Computed values

ZrCuGa2 [P4/nmm, tetragonal] / mBEEF / density of states within about 0.2 eV of the Fermi level 0.338 states/eV per atom
wurtzite CdSe [P63mc] / r2SCAN meta-GGA / lattice constant a 4.343 Å / lattice constant c 7.083 Å / density 5.492 g/cm³ / mean distance to the nearest neighbour 2.657 Å / shortest distance from Cd to its first shell of neighbours 2.657 Å / longest distance from Cd to its first shell of neighbours 2.663 Å; vs experiment: a = 4.299, c = 7.01 Å (wurtzite, 298 K), density = 5.6 g/cm³ (cadmoselite (β))
AuAg3In2 [Amm2, orthorhombic] / MACE-MPA-0 (machine-learned potential) / formation energy -0.08 eV per atom
monoclinic HfO2 [P21/c], +3.38% shear strain between [001] and [010] / G0W0+BSE / refractive index at 589 nm with excitons 2.203; vs experiment: HfO2 (monoclinic, P21/c): refractive index = 2.01 (film, at 550 nm, spectroscopic ellipsometry)
Nb2GaC MAX phase [P63/mmc], -1.5% biaxial strain in the (0001) plane / r2SCAN meta-GGA (remark: without LO-TO splitting) / highest zone-center phonon 647 cm⁻¹
MgTe [F-43m, cubic], +0.8% biaxial strain in the (001) plane / DFT (PBEsol) / static dielectric constant 7.9; vs experiment: unstrained MgTe (β, wurtzite, P63mc): static permittivity = 6.1
NiAl3 [C2/m, monoclinic] / vdW-DF2 (remark: doubtful: it relaxed to a cell whose proportions differ from the given one's by over 8%) / volume 14.9 Å³ per atom
Mg6SO3Se2 [P1], +3% biaxial strain in the (100) plane, other dimensions held / DFT (PBEsol) / theoretical smallest direct gap 1.523 eV
alpha-NaFeO2-type SrHfN2 / rev-vdW-DF2 (remark: doubtful: it includes the strain energy of another functional's geometry) / formation energy -1.66 eV per atom
BaTaP2 [R-3m] / r2SCAN meta-GGA / theoretical band gap 0.00 eV
LaAsO3 [R3m, rhombohedral] / DFT (PBEsol) (remark: without LO-TO splitting) / highest zone-center phonon 721 cm⁻¹
YZnGa [P63mc], at 4 GPa / HISS / volume 19.2 Å³ per atom
FeIr3 [R-3m, rhombohedral] / TM / density of states within about 0.4 eV of the Fermi level 1.091 states/eV per atom / spin polarisation near the Fermi level 27.96 % / largest spin moment on one atom 2.857 μB
TiMo2Ru3 [P4/mmm] / PET-OMAD-S (machine-learned potential) / bulk modulus 262 GPa
AgRhSe2 [R-3m, rhombohedral] / DFT-LDA / formation energy -0.18 eV per atom
KNaMgTe2 [I-4m2] / WC / hole mass (harmonic mean over directions) 0.659 m_e / shear modulus (Hill average) 6.02 GPa / Young's modulus (Hill average) 16.35 GPa / elastic constant C11 40.19 GPa / elastic constant C12 9.43 GPa
K4SeSO6 [P3m1] / DFT-LDA / mean electronic relative permittivity 2.603 / long-wavelength refractive index (mean over directions) 1.613 / birefringence (extraordinary less ordinary index) -0.042
Ga2Al2N3Sb [Cmm2] / r2SCAN meta-GGA / density 5.092 g/cm³ / mean distance to the nearest neighbour 2.049 Å / lattice constant a 6.737 Å / lattice constant b 7.065 Å / lattice constant c 4.895 Å / mean distance from the Sb site to its 4 nearest neighbours 2.437 Å
KAlSe2 [I4/mcm] / PET-OMAD-S (machine-learned potential) / bulk modulus 26 GPa
3R graphite (C), +2% uniaxial strain along [11-20] / r²SCAN+rVV10 / lattice constant c 10.05 Å / density 2.244 g/cm³ / mean distance to the nearest neighbour 1.417 Å / shortest distance from C to its first shell of neighbours 1.417 Å / longest distance from C to its first shell of neighbours 1.436 Å / mean transverse strain -0.067 %; vs experiment: unstrained C (graphite, P63/mmc): density = 2.3 g/cm³ (HOPG); unstrained C (graphite, rhombohedral, R-3m): a = 2.46, c = 10.06 Å
SrPdF6 [Fm-3m, cubic] / HSE06 hybrid DFT / volume 19.9 Å³ per atom
HgBe3STe3 [Amm2, orthorhombic] / DFT (PBEsol) / lowest optical phonon at the zone centre (negative if imaginary) 35.04 cm⁻¹
WZnAl2 [I-4m2, tetragonal], +2% biaxial strain in the (001) plane / HSE06 hybrid DFT (remark: without LO-TO splitting) / highest zone-center phonon 329 cm⁻¹
V2Mn3Al [Cmmm, orthorhombic], +1.6% uniaxial strain along [100] / r²SCAN+rVV10 (remark: doubtful) / theoretical band gap 0.00 eV